DFT results

* cubic LaRh₃ (space group Pm3̄m): DFT (PBE) total magnetic moment per atom 0.00 μB/atom
* Hf2HgS (space group R-3m): r2SCAN meta-GGA ΔE_f -0.84 eV per atom
* triclinic NiFeS₁₅ (space group P1): DFT (PBE) ΔE_f -0.06 eV per atom
* orthorhombic La₂Au (space group Pnma): r2SCAN+rVV10 atomic volume 29.9 A^3/atom
* triclinic Li₂PbGeI₆ (space group P1̄): HSE06 hybrid DFT computed band gap 2.51 eV
* orthorhombic Y(OH)Se·H₂O (space group Pmm2): r2SCAN+rVV10 computed minimum direct energy gap 3.19 eV
* rhombohedral RbNbO₃ (space group R3m): r2SCANh atomic volume 13.6 A^3/atom; vs measured: RbNbO3 (P-1): volume = 17.27 Å³/atom (diffraction)
* tetragonal Na₄Mn₂P₂O (space group I4mm): r2SCAN meta-GGA ΔE_f -0.82 eV per atom
* hexagonal Mn₃Fe₂Si₃ (space group P6₃/mcm): r2SCAN meta-GGA maximum local magnetic moment 3.21 Bohr magnetons, saturation magnetisation μ_0M_s 1.54 T, absolute DOS spin polarization at E_F 21 %, E(lowest non-FM order) − E(FM) 18 meV per magnetic atom
* triclinic BaPt₂O₄ (space group P1̄): r2SCAN meta-GGA ΔE_f -1.42 eV per atom
* triclinic LiVSb₂O₇ (space group P1̄): r2SCAN+U atomic volume 11.4 A^3/atom
* SrMo2P2 (space group I4/mmm): DFT (PBE) ΔE_f -0.64 eV per atom
* tetragonal UGeSe (space group P4/nmm): DFT (PBE) atomic volume 21.8 A^3/atom; vs measured: UGeSe (I4/mmm): volume = 21.87 Å³/atom (diffraction)
* monoclinic Ca₂La₂GaBr₅ (space group C2/m): HSE06 hybrid DFT computed band gap 0.00 eV
* rhombohedral RbBiSe₂ (space group R3̄m): r2SCAN+rVV10 computed minimum direct energy gap 1.79 eV
* orthorhombic Y₂Te₃ (space group Pnma), gap: HSE06, wavelength: 589, thickness: 500: r2SCAN+rVV10 with independent particles and HSE06's gap, at long wavelengths independent-particle refractive index in the long-wavelength limit 3.27, static birefringence Δn (IPA) 0.110
* tetragonal Ca₂CuO₂Br₂ (space group I4/mmm): r2SCAN+rVV10 computed difference between the minimum direct gap and the fundamental band gap of the freestanding monolayer 0.53 eV, depth of the highest occupied state below the vacuum level in an isolated layer 5.90 eV, vacuum level difference across the freestanding monolayer 0.00 eV, computed band gap shift of the free-standing single layer relative to the bulk 0.00 eV, total magnetic moment per area of an isolated single layer 0 μB per nm²
* orthorhombic MnNb₃O₆ (space group Immm): r2SCAN meta-GGA ρ_calc 6.05 g/cm^3, cohesion energy 6.48 eV per atom
* orthorhombic EuPtSi₂ (space group Cmcm): r2SCAN meta-GGA atomic volume 19.1 A^3/atom
* BaFe2O4 (space group P6322): r2SCAN+rVV10 atomic volume 15.8 A^3/atom; vs measured: BaFe2O4 (Cmc21): volume = 15.40 Å³/atom (diffraction)
* Rh4Pt4Sb (space group Cmmm): r2SCAN meta-GGA ρ_calc 15.18 g/cm^3, energy above the convex hull of competing phases 41 meV/atom, cohesion energy 5.33 eV per atom, density of states at the Fermi energy 1.16 per eV per atom
* MnNpF7 (space group Imma): r2SCAN+U total magnetic moment per atom 0.78 μB/atom
* KCu3PdO6 (space group R-3m): r2SCAN meta-GGA (remark: the magnetic order is undecided) total magnetic moment per atom 0.18 μB/atom
* rhombohedral HoLuS₂ (space group R3̄m): DFT (PBE) ρ_calc 8.35 g/cm^3, energy above the convex hull of competing phases -2 meV/atom, density of states at the Fermi energy 0.44 per eV per atom
* tetragonal SrEuRu₄Ge₄ (space group P4/mmm): r2SCAN meta-GGA ρ_calc 8.20 g/cm^3, energy above the convex hull of competing phases 2 meV/atom, cohesion energy 5.04 eV per atom, density of states at the Fermi energy 0.57 per eV per atom
* orthorhombic Hg₂OF₂ (space group Cmcm): r2SCAN meta-GGA ΔE_f -1.15 eV per atom
* monoclinic Cs₂WO₄ (space group C2/m): r2SCAN+rVV10 ρ_calc 5.43 g/cm^3, energy above the convex hull of competing phases -125 meV/atom, cohesion energy 5.45 eV per atom
* hexagonal RbMnCl3 (space group P63/mmc): r2SCAN+U ρ_calc 3.08 g/cm^3, energy above the convex hull of competing phases -7 meV/atom; vs measured: density = 3.09 g/cm³ (hexagonal, hexagonal BaTiO3 type, pycnometry)
* monoclinic TlY₂Cl₇ (space group Cm): HSE06 hybrid DFT ΔE_f -2.21 eV per atom
* tetragonal K₂MoBr₄F₂ (space group I4/mmm): HSE06 hybrid DFT computed minimum direct energy gap 1.80 eV
* orthorhombic Ra₃BaCo₄O₁₂ (space group Imm2): r2SCAN+U (remark: the magnetic order is undecided) maximum local magnetic moment 0.98 Bohr magnetons, saturation magnetisation μ_0M_s 0.00 T, E(lowest non-FM order) − E(FM) 0.0 meV per magnetic atom
* orthorhombic Mn₂Rh₃Ge (space group Immm): r2SCAN+rVV10 total magnetic moment per atom 1.52 μB/atom